First-principles data

| crystal | symmetry | system | method | remark | result | lab value |
|---|---|---|---|---|---|---|
| V2Os | P-3m1, trigonal | - | SevenNet-l3i5 (machine-learned potential) | - | bulk modulus B 269 GPa | - |
| LiRuF6 | R-3, rhombohedral | - | r2SCAN | - | unit cell dimension a 5.031 Å; unit-cell edge length c 13.50 Å; density 3.738 g/cm³; mean nearest-neighbour distance 1.885 Å | a = 5.074, c = 13.524 Å (299 K, synchrotron powder XRD) |
| BaZnO2 | Cmcm | at 10 GPa | PBEsol | - | calculated E_g (direct) 2.556 eV | - |
| WMo2Cr | F-43m | -2.25% biaxial strain in the (001) plane | HSE06 | - | calculated VBM–CBM gap 0.00 eV | - |
| MoVC | I-42d, tetragonal | - | PBEsol | - | formation energy per atom -0.28 eV per atom | - |
| ordered Sc0.25Ga0.5Al0.25N | Cmmm, orthorhombic | - | r2SCAN | - | unit cell dimension a 6.030 Å; b-axis lattice constant 8.473 Å; unit-cell edge length c 3.021 Å; density 5.754 g/cm³; mean nearest-neighbour distance 2.082 Å; minimum first-shell distance around Ga 2.120 Å | - |
| BiSI | P21/m, monoclinic | - | vdW-DF-C09 | - | V/N 33.2 Å³ per atom | BiSI (Pnma): volume = 29.62 Å³/atom (diffraction) |
| Ti3CN2 | I4/mmm, tetragonal | - | r2SCAN | - | DOS within ~0.2 eV of E_F 0.345 states/eV per atom; Hill-averaged shear modulus G_H 206.0 GPa; Young's modulus E in the Hill approximation 497.6 GPa; C11 557.0 GPa; C12 171.4 GPa; C13 136.7 GPa | - |
| HgSnF6 | R-3 | on the lattice of HgPbF6 | HSE06+BSE | - | lowest direct exciton binding energy 1.591 eV; 589 nm refractive index with excitonic contributions included 1.621 | - |
| Sr3SiO | Imma | - | MACE-MPA-0 (machine-learned potential) | - | bulk modulus B 50 GPa | - |
| Mg4IrCu | I422, tetragonal | at 5 GPa | r2SCAN | - | relative volume variation -5.827 % | - |
| LiCaBN2 | I-4m2, tetragonal | - | PBEsol | - | Hill-averaged shear modulus G_H 11.87 GPa; Young's modulus E in the Hill approximation 33.54 GPa; C11 76.54 GPa; C12 65.20 GPa; C13 50.25 GPa | - |
| ordered Mg0.5Zn0.5SiAs2 | Pc, monoclinic | - | r2SCAN | - | low-frequency dielectric constant 11.6 | - |
| ordered Mg0.5Zn0.25Cd0.25S | I-4, tetragonal | - | PBEsol | - | average electron effective mass 0.21 m_e | - |
| InGa3AlAs5 | R3m | - | HISS+SOC | - | calculated E_g (direct) 1.105 eV | - |
| BaBi | P-6m2, hexagonal | - | PBEsol | - | V/N 44.1 Å³ per atom | - |
| SrMg2PtZn | I4mm, tetragonal | - | PET-OMat-S (machine-learned potential) | - | bulk modulus B 46 GPa | - |
| AgGaSTe | I212121 | on the lattice of AgInSTe | LC-ωPBE | - | calculated E_g (direct) 5.580 eV | - |
| LaRu2Zn3 | P6/mmm, hexagonal | - | r2SCAN | - | V/N 17.1 Å³ per atom | - |
| CoNi3V2Si6 | Fmm2, orthorhombic | - | AM05 | - | V/N 13.0 Å³ per atom | - |
| cubic BaCl2 | - | - | MS0 | - | V/N 33.2 Å³ per atom | volume = 32.95 Å³/atom (diffraction) |
| NaAg3SnSe4 | P-43m, cubic | - | r2SCAN | doubtful | ⟨ε_∞⟩ 5.469; n_∞ (orientational average) 2.339 | - |
| Zn2PBr | I-42d, tetragonal | -1% uniaxial strain along [001] | PBEsol | - | V/N 22.8 Å³ per atom | - |
| Ta3VPt4Al4 | P-43m | - | HSE06 | - | V/N 17.8 Å³ per atom | - |